{"compound": "MoNi2TaTi2", "space_group": "P4mm, tetragonal", "method": "BLYP", "cell volume per atom [A^3/atom]": 15.3}
{"compound": "Li2NbTe4V", "space_group": "P-6m2, hexagonal", "method": "r2SCAN", "bulk modulus B [GPa]": 52}
{"compound": "AsFeSe", "space_group": "P2_1/c, monoclinic", "method": "SCAN0", "calculated bandgap [eV]": 1.87, "experiment": "band gap 0.6 eV (Arrhenius slope of resistivity)"}
{"compound": "Hf5Pd", "space_group": "Cmmm", "system": "+0.5% uniaxial strain along [100]", "method": "r2SCAN", "unit-cell parameter a [Å]": 4.928, "cell length b [Å]": 15.15, "lattice parameter c [Å]": 3.322, "density ρ [g/cm^3]": 13.38, "average nearest-neighbour interatomic distance [Å]": 2.892, "shortest Pd–X distance (X in the first shell) [Å]": 2.784}
{"compound": "HfMoN3W", "space_group": "Imm2, orthorhombic", "system": "at 5 GPa", "method": "r2SCAN", "unit-cell parameter a [Å]": 2.874, "cell length b [Å]": 3.888, "lattice parameter c [Å]": 11.78, "density ρ [g/cm^3]": 12.62, "average nearest-neighbour interatomic distance [Å]": 1.994, "shortest N–X distance (X in the first shell) [Å]": 1.944}
{"compound": "2H-YCuO2", "space_group": "P63/mmc", "method": "PBEsol", "conduction-band effective mass [m_0]": 0.74}
{"compound": "Na2Se4SiZn", "space_group": "I-4, tetragonal", "system": "at 2 GPa", "method": "TASK", "calculated bandgap [eV]": 4.28}
{"compound": "Al2Ga6Sc", "space_group": "P6/mmm, hexagonal", "method": "PBEsol", "cell volume per atom [A^3/atom]": 17.2}